Computed values

At the DFT-PBE level, Sc2ZrSiO7 (space group Cmc21) shows a ΔE$_{f}$ of -3.05 eV/atom.
According to SevenNet-l3i5 (machine-learned potential), Ag2PtZn (space group P4/mmm) (remark: doubtful: it relaxed to a cell whose proportions differ from the given one's by over 8%) has a ΔE$_{f}$ of 0.03 eV/atom.
According to PET-OMat-S (machine-learned potential), cubic Laves phase yttrium dialuminide has a ΔE$_{f}$ of -0.55 eV/atom. In the lab, YAl2 (Fd-3m) shows a formation enthalpy of -151 kJ/mol (298 K).
According to r2SCAN+rVV10, 3R-tungsten disulphide (space group R3m, no. 160) has a ΔE$_{f}$ of -0.99 eV/atom. As measured, WS2 (P63/mmc) has a formation enthalpy of -62 kcal/mol (298 K).
According to rev-vdW-DF2, Nb3MoS2Se6 (space group P3m1) has a ΔE$_{f}$ of -0.89 eV/atom.
At the DFT (r2SCAN) level, rhombohedral CuZnSTe (space group R3m, no. 160) shows a ΔE$_{f}$ of -0.47 eV/atom.
According to PET-MAD-S 1.6 (machine-learned potential), rhombohedral GeBi$_{2}$Te$_{4}$ (space group R3m, no. 160) (remark: doubtful: it includes the strain energy of another functional's geometry) has a ΔE$_{f}$ of -0.20 eV/atom. In experiments on GeBi2Te4 (alloy, R-3m), the formation enthalpy is -114 kJ/mol (quantitative DTA).
According to DFT-PBEsol, Sc5AlN6 (space group C2/m) has a ΔE$_{f}$ of -1.93 eV/atom.
At the rSCAN level, orthorhombic SnSi$_{3}$C$_{2}$Ge$_{2}$ (space group Pmm2, no. 25) (remark: doubtful: it includes the strain energy of another functional's geometry) shows a ΔE$_{f}$ of 0.38 eV/atom.
At the PET-MAD-S 1.6 (machine-learned potential) level, GeBi2S4 (space group R-3m) (remark: doubtful: it includes the strain energy of another functional's geometry) shows a ΔE$_{f}$ of -0.05 eV/atom.
According to WC, Pb7SiC8 (space group P3m1) (remark: doubtful: it includes the strain energy of another functional's geometry) has a ΔE$_{f}$ of 1.40 eV/atom.
According to DFT (r2SCAN), tetragonal CaPbSn$_{2}$Se$_{6}$ (space group P4/mmm, no. 123) (remark: doubtful: it includes the strain energy of another functional's geometry) has a ΔE$_{f}$ of -0.37 eV/atom.